{"compound": "trigonal CdMg3Se6Zn2", "space_group": "P31m", "method": "PBE", "hole effective mass mh* harmonically averaged over directions [m_e]": 0.336}
{"compound": "rhombohedral S8Sn3Zr", "space_group": "R-3m", "method": "r2SCAN", "computed E_gap [eV]": 0.95}
{"compound": "AlInGa2S6", "space_group": "R3", "system": "+1.5% uniaxial strain along [11-20]", "method": "LDA", "atomic volume [Å3/atom]": 18.4}
{"compound": "monoclinic InLi2O8V3", "space_group": "C2/m", "method": "PBE+U", "unit cell dimension a [Å]": 10.29, "lattice parameter b [Å]": 6.054, "c [Å]": 6.319, "lattice angle β of the conventional cell [degrees]": 124.8}
{"compound": "monoclinic Cd5HgS3Se3", "space_group": "Cm", "system": "(001) plane strained biaxially by +2%", "method": "PBEsol", "atomic volume [Å3/atom]": 27.0}
{"compound": "SrPbRu2O6", "space_group": "Pmma", "system": "Pmma order with 67% unlike pairs", "method": "LDA", "remark": "doubtful: it includes the strain energy of another functional's geometry", "ΔHf [eV/atom]": -1.74}
{"compound": "tetragonal ordered AlP0.5Sb0.5", "space_group": "P4/mmm", "method": "WC", "atomic volume [Å3/atom]": 20.2}
{"compound": "hexagonal HfMoN2", "space_group": "P-6m2", "system": "(10-10) plane strained biaxially by -0.8%", "method": "PBE", "density of states within about 0.2 eV of the Fermi energy [states/eV per atom]": 0.291, "average band velocity magnitude at EF [10⁵ m/s]": 2.322}
{"compound": "orthorhombic Cd3PbSeTe4Zn", "space_group": "C222", "method": "r2SCAN", "crystal density [g/cc]": 5.736, "average nearest-neighbor distance ⟨dNN⟩ [Å]": 2.743, "unit cell dimension a [Å]": 6.605, "lattice parameter b [Å]": 31.76, "c [Å]": 6.621, "average nearest-neighbor distance at the 4-coordinate Pb site [Å]": 3.091}
{"compound": "Nb2WVO8", "space_group": "Cmm2", "system": "-1.5% biaxial strain in the (001) plane", "method": "SevenNet-l3i5 (machine-learned potential)", "strain-induced change in total energy [meV/atom]": 4.545, "mean in-plane normal stress in the tension-positive convention [GPa]": -4.007}
{"compound": "BaCu3O4", "space_group": "Cmmm", "system": "+2% biaxial strain in the (001) plane", "method": "PBE", "density of states within about 0.2 eV of the Fermi energy [states/eV per atom]": 0.402, "strain-induced change in total energy [meV/atom]": 12.13, "mean in-plane normal stress in the tension-positive convention [GPa]": 6.033}
{"compound": "palladium diselenide", "system": "ultrathin sheet", "method": "HSE06@PBE", "valence band maximum below the vacuum level [eV]": 6.05}
{"compound": "trigonal ordered In0.5Al0.5P", "space_group": "P3m1", "system": "(11-20) plane strained biaxially by +2%", "method": "GFN1-xTB (tight binding)", "strain-induced change in total energy [meV/atom]": 7.440, "mean in-plane normal stress in the tension-positive convention [GPa]": 2.487}
{"compound": "hexagonal AlC4SiV6", "space_group": "P-6m2", "method": "PET-OMat-S (machine-learned potential)", "remark": "without LO-TO splitting", "highest optical phonon frequency at Γ [cm^-1]": 700}
{"compound": "orthorhombic PtSiTi", "space_group": "Pnma", "system": "(001) plane strained biaxially by -1.5%", "expt.": "PtSiTi (Pnma): a = 6.335, b = 3.801, c = 7.336 Å (powder XRD, on the paper's own axes)", "method": "PBEsol", "unit cell dimension a [Å]": 6.205, "lattice parameter b [Å]": 3.723, "c [Å]": 7.415, "crystal density [g/cc]": 10.51, "average nearest-neighbor distance ⟨dNN⟩ [Å]": 2.454, "smallest first-neighbour distance of platinum [Å]": 2.382}
{"compound": "tetragonal ordered Cd0.25Mg0.75O", "space_group": "P-4m2", "method": "MACE-MPA-0 (machine-learned potential)", "atomic volume [Å3/atom]": 13.3}